triclinic AuMgF5 [P-1, #2], Ag_Mg center, site fraction 1/4 | DD-r²SCANH | calculated largest E_g near the Fermi energy: 6.506 eV | calculated electronic gap between occupied and empty levels: 6.506 eV | total magnetization of the cell: 1 μB | maximum local spin moment: 0.732 μB
tetragonal Fe3Ta2Ti [P4/mmm, #123], Mn_Fe center (14-fold site), site fraction 1/12 | MACE-MPA-0 (machine-learned potential) | substitutional energy: -0.25 eV
Ca2Pt2Sn [Immm] | DFT-PBEsol | Debye characteristic temperature from elastic data: 244.8 K
Cu5Pt6Sb, thin (001)-oriented layer, ~12 Å thick, indexed on the ordered crystal's axes | HSE12 | WF: 5.05 eV
ZrNb2WN4 [P3m1] | r²SCAN+SOC | density of states N(E) averaged over approximately E_F ± 0.2 eV: 0.381 states/eV per atom
MgCuPI [Pmm2], neutral P vacancy, 32-atom cell, from the pure elements | PET-MAD-S 1.6 (machine-learned potential) | formation enthalpy: 0.47 eV
Heusler Co2MnGa [Fm-3m], W substituting for Mn, 1 in 8 | PET-OMat-S (machine-learned potential) | substitutional energy: 0.18 eV
orthorhombic perovskite scandium orthoaluminate, La_Sc center, site fraction 1/8 | DFT-HSE06 (remark: doubtful: it includes the strain energy of another functional's geometry) | substitutional energy: 1.32 eV
cubic Pd2ZrMg [Fm-3m, #225] | DFT-r2SCAN | cell parameter a: 6.519 Å | crystal density: 7.875 g/cm^3 | mean nearest-neighbor separation: 2.823 Å | minimum interatomic distance: 2.823 Å
orthorhombic AuPd4 [Immm, #71], neutral Pd_Au center, in the palladium-rich limit, using a cell of 35 atoms | DFT-PBEsol | formation enthalpy: 0.04 eV
triclinic AlGa6Sb7 [P1, #1], Cd_Ga center (site 5 of 6), site fraction 1/12 | DFT-r2SCAN (remark: doubtful: it includes the strain energy of another functional's geometry) | substitutional energy: 0.63 eV
Mg4La2PtAg [Amm2] | DFT-HSE06 | calculated E_g: 0.00 eV
orthorhombic TaYN2O [Pmc21, #26] | DFT-r2SCAN | enthalpy of formation: -2.21 eV/atom
monoclinic SnCd4GeO8 [C2/m, #12], neutral H_i center, 28-atom supercell, referenced to the pure elements | DFT-HSE06 (remark: doubtful: it includes the strain energy of another functional's geometry) | formation enthalpy: 0.51 eV
ScZrSnC [P-6m2], neutral Sc-on-Zr antisite, 32-atom cell | DFT-HSE06 | density of states N(E) averaged over approximately E_F ± 0.4 eV: 0.300 states/eV per atom
IrNiCuAl, (110) film, about 8 Å thick, with Ga for the outermost Al | DFT-HSE06 | density of states N(E) averaged over approximately E_F ± 0.2 eV: 0.349 states/eV per atom
trigonal Cs3F2Cl [P-3m1, #164] | DFT-HSE06 | volume: 32.4 Å³ per atom
orthorhombic magnesium germanium nitride, Ga_Mg center, site fraction 1/8 | DFT-HSE06 | calculated largest E_g near the Fermi energy: 3.634 eV | calculated electronic gap between occupied and empty levels: 0.000 eV [experiment: MgGeN2 (Pna21): band gap 4.28 eV (film, optical transmittance)]
Au3SnP7 [P21/m], Sb substituting for Sn, 1 in 4 | DFT-r2SCAN | calculated electronic gap between occupied and empty levels: 0.000 eV
tetragonal CoYBN [P4/nmm, #129] | DFT-PBEsol | density of states N(E) averaged over approximately E_F ± 0.4 eV: 0.350 states/eV per atom
TiP-type molybdenum monocarbide, In_Mo center (site 1 of 2), site fraction 1/16 | SevenNet-l3i5 (machine-learned potential) | substitutional energy: 5.38 eV
In2PSb [P21/m], (010) surface, 8.3 Å film | DFT-PBEsol (remark: doubtful) | density of states N(E) averaged over approximately E_F ± 0.2 eV: 0.364 states/eV per atom
CaPtAl3 [Fmm2] | DFT-HSE06 | Debye characteristic temperature from elastic data: 314.7 K
PtPd4 [I4/m], (110) surface, 13.0 Å film | DFT-HSE06 (remark: doubtful: it includes the strain energy of another functional's geometry) | surface formation energy: 1.59 J m⁻²